Computed values

- Zr₃Ru₃Si₂Ge (P-62c): DFT-PBEsol volume 15.8 Å³/atom
- Sn₇Ge₄Si (P3m1): GFN1-xTB (tight binding) volume 29.2 Å³/atom
- Mo₄AlSn (I422): r2SCAN+SOC volume 16.9 Å³/atom
- CuInBr₄ (I-4): optB88-vdW (remark: doubtful: it relaxed to a cell whose proportions differ from the given one's by over 8%) volume 30.4 Å³/atom
- GePb₂C₂Sn (I-4m2): DFT-HSE06 volume 21.9 Å³/atom
- antiperovskite Ca3SnO (Pm-3m): PBE0 volume 22.6 Å³/atom [experiment: volume = 22.59 Å³/atom (diffraction)]
- Au₅Zn₄Ge (P4/mmm), pressure: 4 GPa: DFT-HSE06 volume 15.9 Å³/atom
- Cd2Hg4Se3S3 (P1), +1% biaxial strain in the (010) plane: Stillinger-Weber (force field) volume 26.8 Å³/atom
- Si₄Ge₃Sn (Pmm2), +1.5% (010) biaxial strain: DFT-r2SCAN volume 23.2 Å³/atom
- Sn3Te4 (C2/m): DFT-PBEsol volume 30.8 Å³/atom
- Cr8Al (C2/m): TM volume 11.5 Å³/atom
- B4P3Bi (Amm2): DFT-PBEsol volume 13.5 Å³/atom